When MgTa2O6 (space group P321, trigonal) is calculated with r²SCAN, the computed minimum direct band gap is 4.10 eV and the computed E_g^SOC is 4.03 eV. Experiment gives MgTa2O6 (P42/mnm) a band gap of 4.28 eV (absorption edge in optical transmission) and an optical gap of 4.28 eV (at an unstated temperature, from the absorption edge in transmission, on a single crystal).

We ran r2SCAN with spin–orbit coupling on Ba2In2O5 (space group P4/mmm, tetragonal) (remark: The undoped crystal's own electrons and holes change the coefficient by 10 μV/K or more up to 10¹⁸ per cm³ at 600 K and up to 10¹⁹ at 900 K, and the second set's often at heavier doping and lower temperature too. Those values, of which some even have their sign reversed, hang on the gap, and on giving electrons and holes the same relaxation time. r2SCAN usually makes a gap too narrow. HSE06 gives these bands a gap of 1.45 eV) and found that its Seebeck coefficient S of the undoped material at 600 K is -356 μV/K and its Seebeck coefficient S of the undoped material at 900 K is -250 μV/K.

When rocksaline MgMoN2 is calculated with r²SCAN, the thermal pressure coefficient along the a axis at room temperature is 4.3 MPa/K, the thermal pressure coefficient along the b axis at room temperature is 4.3 MPa/K and the ∂P_c/∂T at constant strain at room temperature is 4.2 MPa/K.

We ran r2SCAN+rVV10 on ordered Zr0.5Ti0.5S2 (space group P2/m, monoclinic) and found that its root-mean-square displacement of zirconium atoms along a at 298 K is 0.096 Å, its RMS atomic displacement (Zr, b axis, 298 K) is 0.075 Å, its r.m.s. amplitude of thermal vibration of Zr along the c-axis at T = 298 K is 0.132 Å, its root-mean-square displacement of titanium atoms along a at 298 K is 0.098 Å, its RMS atomic displacement (Ti, b axis, 298 K) is 0.121 Å and its r.m.s. amplitude of thermal vibration of Ti along the c-axis at T = 298 K is 0.147 Å.